Formula & Space group & Case & measured & Theory & Remark & Result \\
\hline
Al$_3$PAs$_2$ & No. 156 & - & - & PET-OMAD-S (machine-learned potential) & - & average volume per atom 22.0 Å^3/atom \\
FeMnB$_2$ & No. 38 & under biaxial strain of +1.5% in the (001) plane & unstrained FeMnB2 (alloy, Pnma): saturation moment per atom = 0.6816 μB (magnetometry) & DFT-PBEsol & - & magnetic moment 0.76 Bohr magnetons per atom \\
Mg3Cd3Se2Te4 & P3m1 & - & - & DFT-PBEsol & - & directionally averaged hole effective mass (harmonic mean) 0.288 m0; Voigt–Reuss–Hill shear modulus 13.22 GPa; Hill Young's modulus E$_H$ 35.81 GPa; c$_{11}$ 60.62 GPa; c$_{12}$ 34.66 GPa \\
Mg$_6$S$_5$Se & No. 12 & - & - & DFT (LDA) & doubtful: it includes the strain energy of another functional's geometry & formation energy -1.54 eV atom⁻¹ \\
zinc blende boron phosphide & No. 216 & uniaxial strain ε = -0.8% along [001] & unstrained BP (sphalerite, F-43m): density = 2.97 g/cm³ (theoretical (X-ray) density) & DFT-HSE06 & - & mass per unit volume 3.013 g/cm^3; ⟨d$_{NN}$⟩ 1.956 Å; shortest P–neighbor distance in the first coordination shell 1.956 Å; maximum first-shell bond length around phosphorus 1.956 Å; mean transverse normal strain 0.145 % \\
Lu$_4$NO$_3$ & No. 221 & - & - & SevenNet-0 (machine-learned potential) & - & longitudinal sound speed in the polycrystalline material 4.555 km s⁻¹; isotropic aggregate V$_S$ 2.430 km s⁻¹; θ$_D$ from the mean sound velocity 346.0 K \\
Lu$_3$CuSb$_2$Te$_2$ & No. 115 & - & - & DFT-r2SCAN & - & computed energy gap 1.10 eV \\
Ta4NiIr7 & C2/m & -1% biaxial strain in the (001) plane & - & PET-OMat-S (machine-learned potential) & without LO-TO splitting & highest Γ-point phonon frequency 207 cm^-1 \\
AuGeP & No. 160 & - & - & BEEF-vdW & - & computed smallest valence-to-conduction band gap at the same k-point 1.401 eV \\
GdRh2In & I4/mmm & - & - & HISS & - & DOS within ~0.4 eV of E$_F$ 0.281 states/eV per atom; spin polarisation near the Fermi level -22.30 %; largest single-site spin moment (m$_{max}$) 7.123 μ_B \\
ordered ZnSe$_{0.6}$Te$_{0.4}$ & No. 44 & - & - & DFT-PBEsol & - & isotropic aggregate V$_S$ 2.191 km s⁻¹; θ$_D$ from the mean sound velocity 250.9 K \\
ordered YAs$_{0.75}$Sb$_{0.25}$ & No. 65 & - & - & DFT (LDA) & - & formation energy -1.50 eV atom⁻¹ \\
ordered AlP$_{0.25}$As$_{0.75}$ & No. 25 & ε = -4.5% along [001], all other strain components zero & - & GW (G0W0@r²SCAN) & - & computed smallest valence-to-conduction band gap at the same k-point 1.905 eV \\
Mo$_2$W$_2$NbTa$_3$ & No. 25 & - & - & DFT-PBEsol & - & softest optical mode frequency at q = 0 (negative if unstable) 110.8 cm^-1; dimensionless electron–phonon coupling λ$_{el}$-ph 0.250; electron MFP at 300 K 16.60 nm \\
SiTeS & No. 24 & - & - & mBJ & - & computed energy gap 1.67 eV \\
BiLaCs$_2$S$_4$ & No. 10 & - & - & TPSSh & - & computed smallest valence-to-conduction band gap at the same k-point 2.878 eV \\